crystal & symmetry & system & theory & remark & result & experiment \\
\hline
MgAg2GeTe4 & I-4, no. 82 & - & PBEsol0 & - & calculated minimum direct band gap 1.766 eV & - \\
WVSe2Te2 & P3m1, no. 156 & on the lattice of TaWSe2Te2 & r²SCAN+rVV10 & - & mean nearest-neighbour (NN) spacing 2.594 angstrom; average distance from the V site to its 6 nearest neighbors 2.607 angstrom & - \\
Cd2Ba2O2SeTe & P3m1, no. 156 & on the lattice of Ba2Zn2O2SeTe & DFT-r2SCAN & - & static k value 10 & - \\
Ga2InAuBa & Imm2, no. 44 & on the lattice of BaZnInGa2 & DFT-PBEsol & - & density of states within about 0.2 eV of the Fermi energy 0.392 states/eV per atom; intraband plasma frequency ωp (isotropic average) 5.233 eV; direction-averaged ρλ 14.23 10⁻¹⁶ Ω m² & - \\
2H-AlAgO2 & - & -1.5% biaxial strain in the (11-20) plane & r²SCAN+D3(BJ) & without LO-TO splitting & highest-frequency Γ mode without LO–TO splitting 839 cm⁻¹ & unstrained AlAgO2 (3-layer polytype, R-3m): highest zone-centre phonon 711 cm⁻¹ (powder, Raman) \\
Sc2AlO & P63/mmc & - & DFT-HSE06 & - & calculated band gap 0.0 eV & - \\
Mg2SrTeO6 & R-3, no. 148 & - & DFT-r2SCAN & without LO-TO splitting & highest-frequency Γ mode without LO–TO splitting 749 cm⁻¹ & - \\
MoN2 & P63/mmc & +1.2% uniaxial strain along [11-20] & DD-RSH-CAM & - & calculated band gap 1.4 eV & - \\
In2CrSbO8 & Cmmm, no. 65 & - & SevenNet-0 (machine-learned potential) & without LO-TO splitting & highest-frequency Γ mode without LO–TO splitting 683 cm⁻¹ & - \\
ordered Mg0.5Hg0.5O & C2/c, no. 15 & - & DFT-PBEsol & - & electron effective mass m* 0.47 m_e & - \\
HfSi2GeO8 & Cmmm & - & HSE06+BSE & - & n(589 nm) with excitonic effects 1.957 & - \\
CuPdSrGe2 & I-4m2, no. 119 & at 16 GPa & SG4 & - & density of states within about 0.2 eV of the Fermi energy 0.449 states/eV per atom & - \\
AgIrSc2 & Fm-3m, no. 225 & - & LAK & - & density of states within about 0.2 eV of the Fermi energy 0.502 states/eV per atom; Fermi-surface average of vF 5.137 10⁵ m/s & - \\
AlB2P2Sb & P3m1, no. 156 & - & DFT-PBEsol & without LO-TO splitting & highest-frequency Γ mode without LO–TO splitting 705 cm⁻¹ & - \\
InAg4Au & Pm, no. 6 & - & DFT-PBEsol & - & density of states within about 0.4 eV of the Fermi energy 0.277 states/eV per atom; maximum phonon frequency at Γ (simulation cell) 185.5 cm⁻¹ & - \\
ordered Hg0.2Zn0.8Se0.2Te0.8 & Cm, no. 8 & -0.75% biaxial strain in the (001) plane & PET-OMAD-S (machine-learned potential) & - & volume 28 Å^3/atom & - \\
SnCoCdSe4 & I-4, no. 82 & - & r²SCAN0 & not the ground state & net magnetic moment μ 0.4 μB per atom & - \\
Hg4PbS3Se2 & C2/m, no. 12 & - & DFT-PBEsol & - & density of states within about 0.2 eV of the Fermi energy 0.179 states/eV per atom & - \\
LaThN2I & P21/m & - & DFT-HSE06 & - & cell parameter a 7.559 angstrom; unit cell dimension b 4.292 angstrom; c-axis length 8.324 angstrom; density ρ 6.714 g/cm^3; mean nearest-neighbour (NN) spacing 2.551 angstrom; β angle of the conventional unit cell 105.6 degrees & - \\
PdBaO3 & R-3, no. 148 & - & AM05 & doubtful: it includes the strain energy of another functional's geometry & E_form -1.2 eV/atom & - \\
Al4NP3 & Amm2, no. 38 & at 4 GPa & DFT-r2SCAN & - & cell parameter a 3.621 angstrom; unit cell dimension b 7.301 angstrom; c-axis length 10.24 angstrom; density ρ 2.637 g/cm^3; mean nearest-neighbour (NN) spacing 2.121 angstrom; shortest Al nearest-neighbour distance 1.951 angstrom & - \\
BeO & P42/mnm, no. 136 & - & r²SCAN0 & - & calculated band gap 10.4 eV & BeO (P63mc): band gap 10.4 eV \\
ordered In0.5Ga0.5AsO4 & C2, no. 5 & - & sX-LDA & - & calculated band gap 4.7 eV & - \\
B27 TiSi & - & +1% biaxial strain in the (001) plane & r²SCAN+D3(BJ) & - & density of states within about 0.2 eV of the Fermi energy 0.268 states/eV per atom; strain energy 3.007 meV atom⁻¹; mean in-plane normal stress in the tension-positive convention 3.328 GPa & - \\
Au2ScMg & P4/mmm, no. 123 & - & DFT-HSE06 & doubtful: it includes the strain energy of another functional's geometry & energy relative to the Fm-3m phase 23.40 meV atom⁻¹ & - \\
ScMgSe2 & P4/mmm, no. 123 & - & DFT-r2SCAN & - & E_form -1.6 eV/atom & - \\
RuLa2NaO6 & C2/m, no. 12 & - & LAK & not the ground state & calculated band gap 1.5 eV & - \\
MgHg2SeTe2 & Cm, no. 8 & - & DFT-HSE06 & - & calculated band gap 0.8 eV & - \\
AuInTe2 & I-42d & - & DFT-PBEsol & - & min. optical phonon freq. at Γ (imag. as negative) 21.88 cm⁻¹ & - \\
ordered Pd2Ge0.5Si0.5 & P4mm, no. 99 & - & PET-OMat-S (machine-learned potential) & without LO-TO splitting & highest-frequency Γ mode without LO–TO splitting 389 cm⁻¹ & - \\
SnCrS2 & R-3m, no. 166 & - & AM05 & not the ground state; doubtful: it includes the strain energy of another functional's geometry & E_form -0.4 eV/atom & - \\
W3GeSi2 & P4/mmm, no. 123 & - & PET-MAD-S 1.6 (machine-learned potential) & - & stiffness matrix element C44 136.2 GPa; VRH Poisson's ratio 0.346; polycrystalline P-wave velocity 5.065 km s⁻¹; polycrystalline shear wave velocity 2.458 km s⁻¹; Debye temperature ΘD from the average sound velocity 338.8 K & - \\